GGA-PBE predicts that Zr5Bi3P (P63/mcm) has a formation energy of -0.64 eV per atom. DFT-LDA gives Cr2WMoBa4O12 (No. 139) (lattice fixed to that of Sr4MoWCr2O12) a computed band gap of 0.00 eV. DFT-LDA predicts that Nb4AsP3 (No. 5) (+3% [010] uniaxial strain) has a computed band gap of 0.00 eV. GGA-PBE gives CrMoC2 (No. 194) (remark: doubtful: it includes the strain energy of another functional's geometry) a formation energy of 0.01 eV per atom. r2SCAN+D3(BJ) predicts that Al2PSb (P-4m2) (+2.4% shear strain between [110] and [001]) has an energy relative to the unstrained cell of 2.232 meV/atom and a shear stress of 1.233 GPa. GGA-PBE gives otavite (CdCO3) (No. 167) (remark: without LO-TO splitting) a highest zone-center phonon frequency of 1354 cm⁻¹. Experiment gives it a highest zone-centre phonon of 1393 cm⁻¹ (powder, Raman at ambient conditions). GGA-PBEsol gives NiCo4Fe (No. 156) a computed band gap of 0.00 eV. SevenNet-0 (machine-learned potential) gives Sn2HfPb3O9 (No. 123) (external pressure of 5 GPa) a volume of 13.7 Å³ per atom. rev-vdW-DF2 predicts that PbSiSb2 (No. 160) has a volume of 35.1 Å³ per atom. DFT-LDA predicts that NiCo2Ge6 (No. 164) (external pressure of 12 GPa) has a lattice constant a of 3.851 Å, a lattice constant c of 9.363 Å, a density of 8.457 g/cm³, a mean distance to the nearest neighbour of 2.331 Å, a shortest distance from Ni to its first shell of neighbours of 2.361 Å and a longest distance from Ni to its first shell of neighbours of 2.390 Å. r²SCAN gives GaAlCdTe4 (No. 82) a formation energy of -0.52 eV per atom. GGA-PBEsol predicts that a sheet of SnBiSbTe4 has a mean electron effective mass of 0.10 electron masses.